First-principles data

MgTe₂O₅ (Pbcn, orthorhombic)
functional: Boltzmann equation in r2SCAN
share of the lattice thermal conductivity that is tunnelling between modes at 300 K by the Boltzmann equation in r2SCAN: 16.28 %
ratio of the best direction's lattice thermal conductivity to the worst's at 300 K by the Boltzmann equation in r2SCAN: 1.24
lattice thermal conductivity in its worst direction at 300 K by the Boltzmann equation in r2SCAN: 2.38 W/(m K)
mean width of the phonons, as a share of their frequency, at 300 K by the Boltzmann equation in r2SCAN: 2.75 %
mean lattice thermal conductivity in r2SCAN at 300 K: 2.62 W/(m K)

TiSbO₄ (P-1, triclinic)
functional: Boltzmann equation in r2SCAN
share of the lattice thermal conductivity that is tunnelling between modes at 300 K by the Boltzmann equation in r2SCAN: 29.27 %
ratio of the best direction's lattice thermal conductivity to the worst's at 300 K by the Boltzmann equation in r2SCAN: 1.44
lattice thermal conductivity in r2SCAN at 300 K in the worst direction: 2.11 W/(m K)
mean width of the phonons, as a share of their frequency, at 300 K by the Boltzmann equation in r2SCAN: 3.64 %
mean lattice thermal conductivity at 300 K by the Boltzmann equation in r2SCAN: 2.54 W/(m K)

wurtzite MgTe
functional: Boltzmann equation in r2SCAN+rVV10
share of the lattice thermal conductivity that is tunnelling between modes at 300 K by the Boltzmann equation in r2SCAN: 0.24 %
ratio of the best direction's lattice thermal conductivity to the worst's at 300 K by the Boltzmann equation in r2SCAN: 1.20
lattice thermal conductivity in its worst direction at 300 K by the Boltzmann equation in r2SCAN: 12.58 W/(m K)
mean width of the phonons, as a share of their frequency, at 300 K by the Boltzmann equation in r2SCAN: 0.92 %
mean lattice thermal conductivity at 300 K by the Boltzmann equation in r2SCAN: 13.44 W/(m K)

Ca₄Al₂Si₂O₁₁ (C2, monoclinic)
functional: Boltzmann equation in r2SCAN
share of the lattice thermal conductivity that is tunnelling between modes at 300 K by the Boltzmann equation in r2SCAN: 25.80 %
ratio of the best direction's lattice thermal conductivity to the worst's at 300 K by the Boltzmann equation in r2SCAN: 1.19
lattice thermal conductivity in its worst direction at 300 K by the Boltzmann equation in r2SCAN: 3.21 W/(m K)
mean width of the phonons, as a share of their frequency, at 300 K by the Boltzmann equation in r2SCAN: 2.89 %
mean lattice thermal conductivity in r2SCAN at 300 K: 3.49 W/(m K)

Ca₄Se₃S (R3m, rhombohedral)
functional: Boltzmann equation in r2SCAN+rVV10
share of the lattice thermal conductivity that is tunnelling between modes at 300 K by the Boltzmann equation in r2SCAN: 3.27 %
ratio of the best direction's lattice thermal conductivity to the worst's at 300 K by the Boltzmann equation in r2SCAN: 1.69
lattice thermal conductivity in its worst direction at 300 K by the Boltzmann equation in r2SCAN: 2.95 W/(m K)
mean width of the phonons, as a share of their frequency, at 300 K by the Boltzmann equation in r2SCAN: 1.69 %
mean lattice thermal conductivity at 300 K by the Boltzmann equation in r2SCAN: 4.31 W/(m K)
mean lattice thermal conductivity in r2SCAN with dispersion forces at 300 K in grains of 20 nm: 2.28 W/(m K)

zircon-type HfSiO₄
functional: Boltzmann equation in r2SCAN
share of the lattice thermal conductivity that is tunnelling between modes at 300 K by the Boltzmann equation in r2SCAN: 1.60 %
ratio of the best direction's lattice thermal conductivity to the worst's at 300 K by the Boltzmann equation in r2SCAN: 1.15
lattice thermal conductivity in its worst direction at 300 K by the Boltzmann equation in r2SCAN: 19.34 W/(m K)
mean width of the phonons, as a share of their frequency, at 300 K by the Boltzmann equation in r2SCAN: 1.00 %
mean lattice thermal conductivity in r2SCAN at 300 K: 20.31 W/(m K)
experiment: thermal conductivity = 11 W/(m K) (polycrystal, 295 K)

HgGa₄Sb₄Te (R3m, rhombohedral)
functional: Boltzmann equation in r2SCAN
share of the lattice thermal conductivity that is tunnelling between modes at 300 K by the Boltzmann equation in r2SCAN: 2.66 %
ratio of the best direction's lattice thermal conductivity to the worst's at 300 K by the Boltzmann equation in r2SCAN: 3.94
lattice thermal conductivity in its worst direction at 300 K by the Boltzmann equation in r2SCAN: 1.22 W/(m K)
mean width of the phonons, as a share of their frequency, at 300 K by the Boltzmann equation in r2SCAN: 2.20 %
mean lattice thermal conductivity at 300 K by the Boltzmann equation in r2SCAN: 3.60 W/(m K)
mean lattice thermal conductivity in r2SCAN at 300 K in grains of 20 nm: 1.59 W/(m K)

InGa₂AlO₆ (C2/c, monoclinic)
functional: Boltzmann equation in r2SCAN
share of the lattice thermal conductivity that is tunnelling between modes at 300 K by the Boltzmann equation in r2SCAN: 2.68 %
ratio of the best direction's lattice thermal conductivity to the worst's at 300 K by the Boltzmann equation in r2SCAN: 1.62
lattice thermal conductivity in its worst direction at 300 K by the Boltzmann equation in r2SCAN: 10.37 W/(m K)
mean width of the phonons, as a share of their frequency, in r2SCAN at 300 K: 1.2 %
mean lattice thermal conductivity at 300 K by the Boltzmann equation in r2SCAN: 13.18 W/(m K)